crystal  symmetry  system  functional  remark  result  observed
CsAsH2  Cm  neutral As vacancy, 48-atom cell  DFT (PBEsol)  -  maximum change in position of a host atom 1.737 Å  -
ilmenite-type sodium manganese trichloride  -  (10$\bar{1}$1) facet, 10.8 Å thick  HSE12s  -  magnetic moment 1.0 Bohr magnetons per atom  -
CoCuSn2  P-6m2  neutral Co vacancy, 32-atom cell  r²SCAN+rVV10  -  electronic density of states near the Fermi level (within about 0.4 eV) 0.622 states/eV per atom  -
ZnFe$_{2}$Hf$_{2}$  P4/mbm, #127  Co substituting for Fe, site fraction 1/12  HSE06 hybrid DFT  doubtful  total magnetic moment per cell 20.07 μB  -
Cr2RhN  R3m  -  MACE-MPA-0 (machine-learned potential)  -  G$_{H}$ 98.51 GPa; aggregate Young's modulus Y (VRH) 251.3 GPa; elastic stiffness c11 295.6 GPa; elastic stiffness c12 111.2 GPa; elastic stiffness c13 128.3 GPa; elastic stiffness c33 364.8 GPa  -
GaIn$_{3}$Sb$_{2}$As$_{2}$  Amm2, #38  -  DFT (PBEsol)  -  mean Sb–neighbor distance (4 nearest neighbors) 2.782 Å  -
Ga$_{2}$Co$_{3}$Mn  P$\bar{3}$m1, #164  -  r²SCAN+rVV10  -  electronic density of states near the Fermi level (within about 0.4 eV) 0.634 states/eV per atom; spin polarization near the Fermi level 15.12 %; largest local spin magnetic moment μ$_{spin}$ 3.197 μB  -
HgPb$_{5}$Te$_{6}$  C2/m, #12  (010) facet, 6.8 Å thick  HSE06 hybrid DFT  -  electron affinity 4.2 eV  -
Rb$_{4}$OBr$_{2}$  I4/mmm, #139  -  DFT (PBEsol)  -  atomic volume 36 Å3/atom  volume = 36.52 Å³/atom (diffraction)
ZrAgScS$_{4}$  Imma, #74  -  r2SCAN meta-GGA  -  ΔE$_{f}$ -1.6 eV per atom  -
ZrIrSn  Pnma  -  DFT (PBEsol)  -  ΔE$_{f}$ -0.6 eV per atom  -
GaScN$_{2}$  R$\bar{3}$m, #166  -  DD-PBE0  -  calculated max. energy gap near E$_{F}$ 2.233 eV; calculated energy of the lowest unoccupied state relative to the highest occupied state 2.233 eV  -
CuPt$_{4}$Nb$_{5}$  P4/mmm, #123  -  r2SCAN meta-GGA  -  electronic density of states near the Fermi level (within about 0.4 eV) 0.687 states/eV per atom  -
half-Heusler PtTiGe  -  vanadium substituting for Ge, doped with 25% vanadium  WC  doubtful: the moment doesn't fit the electron count, so bands are partly filled on this k-mesh  total magnetic moment per cell 1.581 μB; largest local spin magnetic moment μ$_{spin}$ 1.601 μB  -
BiInRh  F$\bar{4}$3m, #216  (110) facet, 16.0 Å thick  SG4  doubtful: it includes the strain energy of another functional's geometry  surface energy per unit area 0.9 J/m2  -
Ni$_{5}$Pt$_{4}$Fe$_{4}$  P$\bar{1}$, #2  Ga substituting for Ni (next to 4 Fe and 8 Ni), site fraction 1/10  DFT (PBEsol)  -  ΔE$_{sub}$ -0.6 eV  -